Simulation summary

MgCdSn2O6 (R3), +2% biaxial strain in the (0001) plane, other dimensions held; HSE06@PBE; calculated band gap Eg 2.82 eV
BaCaHf2O6 (Fm-3m, cubic); DFT (PBE); cell volume per atom 14.3 Å^3/atom
BaMgTe2O7 (Ama2, orthorhombic), uniaxial [100] strain of +3%, laterally clamped; HSE06@PBE; calculated minimum direct energy gap 3.629 eV
Rb2HfI6 (Fm-3m); PBE0@PBE; calculated band gap Eg 3.99 eV
CsLiH4SO5 (Cm, monoclinic), +3% (001) biaxial strain; DFT (PBE); εs 7.1
K2SeBr6 (potassium hexabromoselenate(IV)) (Fm-3m, cubic); PET-OMAD-S (machine-learned potential); cell volume per atom 30.8 Å^3/atom [experiment: volume 30.91 Å³/atom (diffraction)]
Ga2MnGeTe5 (P3m1, trigonal); HSE03; net spin moment 0.45 Bohr magnetons per atom
PbSnAs2 (R3m, rhombohedral), +1.6% (0001) biaxial strain; optB86b-vdW; cell volume per atom 34.6 Å^3/atom
SnWO5 (Pm), -1.2% uniaxial strain along [001]; DFT (PBEsol) (remark: doubtful); direction-averaged hole mass mh (harmonic mean) 2.086 m_e
MgTiO3 (magnesium titanium trioxide) (I4/mcm, tetragonal); DFT-LDA; maximum zone-centre vibrational frequency of the computational cell 903.4 cm-1
Ti3VO8 (Cm, monoclinic); r2SCAN meta-GGA; largest local magnetic moment (spin contribution) 0.979 μB
ZrFe6Ge6 (P6/mmm, hexagonal), FM; DFT (PBE); formation energy from the elements -0.26 eV atom⁻¹
CdS (cadmium monosulfide) (P3m1, trigonal); DFT (PBEsol); cell volume per atom 24.8 Å^3/atom [experiment: CdS (F-43m): volume 24.81 Å³/atom (diffraction)]
MnFe3 (P4/mmm, tetragonal), -2% (110) biaxial strain; RPBE; net spin moment 1.91 Bohr magnetons per atom
Al2SeS (Pmn21), +1% uniaxial strain along [001]; DFT (PBE); cell volume per atom 25.5 Å^3/atom
ZrTiSi4 (F222, orthorhombic), +1.12% [010]/[100] shear strain; DFT (PBE); D(E) averaged from about 0.2 eV below to about 0.2 eV above EF 0.364 states/eV per atom; total energy per atom referenced to zero strain 0.591 meV atom⁻¹; shear stress τ 1.077 GPa
Pd3Ru (Pm-3m); DFT (PBEsol); minimum optical phonon frequency ω_min at the Γ point (imaginary modes negative) 163.6 cm-1
ZrW2Mo (P2/m, monoclinic), at a pressure of 20 GPa; SCAN; D(E) averaged from about 0.2 eV below to about 0.2 eV above EF 0.661 states/eV per atom; average vF 5.708 10⁵ m/s
TiSi (titanium monosilicide) (Cmmm, orthorhombic); PET-OMAD-S (machine-learned potential); minimum optical phonon frequency ω_min at the Γ point (imaginary modes negative) 188.4 cm-1
Sc2AlGaSb4 (P3m1, trigonal); DFT (PBE) (remark: doubtful); CBM effective mass 1.05 m_e
GeSi5C6 (P3m1, trigonal), constrained to the SnSi5C6 lattice; HSE06@PBE; calculated band gap Eg 2.67 eV
L12 lanthanum tristannide (Pm-3m, cubic); PBE+D3; cell volume per atom 27.8 Å^3/atom [experiment: volume 27.17 Å³/atom (diffraction)]
Sr2HfTiO6 (Fm-3m, cubic), +2.4% (001) biaxial strain; DFT (PBE); cell volume per atom 13.7 Å^3/atom
SrH2 (strontium dihydride) (Fm-3m, cubic); r2SCAN meta-GGA; cell volume per atom 16.8 Å^3/atom [experiment: SrH2 (Pnma): volume 14.93 Å³/atom (293 K, diffraction)]